Calculated properties

monoclinic GeSi$_{2}$O$_{6}$ (C2) was studied in GGA-PBE, where its formation energy equals -2.4 eV per atom.

rhombohedral TlInO$_{2}$ (R$\bar{3}$m) was studied in r²SCAN+rVV10, where its calculated band gap equals 1.0 eV.

In experiments on KFeO2 (Pbca), the ordered moment is 3.91 μB (for Fe, neutron powder diffraction). KFeO2 (I-4) was studied in r²SCAN+U, where its maximum local moment m$_{max}$ equals 3.71 Bohr magnetons, its magnetic polarization J equals 0.10 T and its energy advantage of parallel spin alignment over the best alternative arrangement equals -308 meV per magnetic atom.

Within r²SCAN+D4, monoclinic Pt$_{3}$Sc$_{2}$S$_{6}$ (C2/m) is found to have a density ρ of 6.67 g/cc and an energy relative to competing phases of 215 meV per atom.